formula	symmetry	functional	atomic volume [A^3/atom]	observed
orthorhombic Al2In2PAs3	#35	GGA-PBEsol	25	-
CdHg4Te5	I-4m2	r²SCAN	36	-
tetragonal PbAlZn4Y4	#83	GGA-PBEsol	22	-
hexagonal ruthenium monoboride (RuB)	#187	GGA-PBEsol	10	-
La3As2S	P-3m1	r²SCAN	28	-
tetragonal FePd2Ni	#123	EAM (force field)	13	-
monoclinic LaBa3O4	#12	SevenNet-0 (machine-learned potential)	21	-
orthorhombic AuBaGe2	#63	r²SCAN	25	-
monoclinic CuAuRb2Te2	#12	PET-OMAD-S (machine-learned potential)	38	-
tetragonal ZnCo2Sc3	#123	MACE-MPA-0 (machine-learned potential)	17	-
orthorhombic PbSr2	#62	GGA-PBEsol	38	volume 38.47 Å³/atom (diffraction)
monoclinic Zn3SeTe2	#9	r2SCAN+D4	26	-